| Formula | Symmetry | Case | Functional | Remark | Result | expt. |
|---|---|---|---|---|---|---|
| Ge2BiGaTe5 | R3m | at 3 GPa | rev-vdW-DF2 | - | unit-cell parameter a 4.096 Å; length of lattice vector c 50.95 Å; mass per unit volume 7.145 g/cm3; mean nearest-neighbour distance 2.873 Å; Ga-site bond length averaged over the 6 nearest neighbours 2.883 Å | - |
| fluorite MgF₂ | Fm-3m, cubic | -3% axial strain in the [110] direction | vdW-DF-cx | - | strain energy 1.793 meV atom⁻¹; stress along the uniaxial loading direction (positive for tension) -1.889 GPa | - |
| PbSrHf2O6 | Fm-3m | - | LDA | - | incompressibility 191 GPa | - |
| cesium barium bromide Cs₄BaBr₆ | R-3c, rhombohedral | +1.2% axial strain in the [11-20] direction | r2SCAN | doubtful | hole effective mass mh* harmonically averaged over directions 2.462 m_e | - |
| ordered InSb₀.₂₅As₀.₇₅ | P-43m, cubic | - | GFN1-xTB (tight binding) | - | average volume per atom 30 Å³ per atom | - |
| BiSbSeTe₂ | Imm2, orthorhombic | - | MACE-MPA-0 (machine-learned potential) | - | min. optical phonon freq. at Γ (imag. as negative) -35.93 cm^-1 | - |
| hafnium molybdenum nitride HfMoN₂ | P-3m1, trigonal | (0001) in-plane biaxial strain of -3% | PBEsol | - | density of electronic states g(E) within roughly 0.2 eV on either side of the Fermi level 0.229 states/eV per atom; average Fermi velocity 4.032 10⁵ m/s | - |
| Sb₂VFeO₆ | R3, rhombohedral | - | PBE | not the ground state | magnetic moment 0.6 μB/atom | - |
| ordered SnS₀.₅Se₀.₅ | R-3m, rhombohedral | - | MACE-MPA-0 (machine-learned potential) | - | modulus of rigidity (Hill average) 19.68 GPa; Young's modulus E in the Hill approximation 52.35 GPa; second-order elastic constant C11 75.65 GPa; second-order elastic constant C12 32.92 GPa; second-order elastic constant C13 44.31 GPa; second-order elastic constant C33 67.78 GPa | - |
| 2H-AgInO2 | P63/mmc | - | PBEsol | - | calculated bandgap 0.3 eV | AgInO2 (α, delafossite, R-3m): band gap = 1.9 eV |
| delafossite CuYO₂ | R-3m, rhombohedral | - | r2SCAN | doubtful | hole effective mass mh* harmonically averaged over directions 3.050 m_e | - |
| WC-type MoN | P-6m2, hexagonal | (0001) in-plane biaxial strain of +1.6% | PBEsol | - | calculated bandgap 0.0 eV | unstrained MoN (hexagonal, ordered, P63mc): band gap = 0 eV (a metal, no gap) |
| B2 LiPd | - | - | PBEsol | - | average volume per atom 13 Å³ per atom | volume = 13.31 Å³/atom (diffraction) |
| ordered Ta₀.₅Nb₀.₅As₀.₃₇₅P₀.₆₂₅ | Pm, monoclinic | +0.8% axial strain in the [100] direction | PET-MAD-S 1.6 (machine-learned potential) | - | average volume per atom 17 Å³ per atom | - |
| Pr2CuO4 | I4/mmm | +1.2% shear strain between [100] and [001] | PBEsol | - | mean nearest-neighbour distance 2.156 Å; minimum first-shell distance around O 1.955 Å; maximum distance from O to its first-shell neighbors 2.314 Å | - |
| zirconium niobium silicide ZrNbSi₂ | Immm, orthorhombic | - | PBEsol | - | density of electronic states g(E) within roughly 0.2 eV on either side of the Fermi level 0.452 states/eV per atom; average Fermi velocity 6.054 10⁵ m/s | - |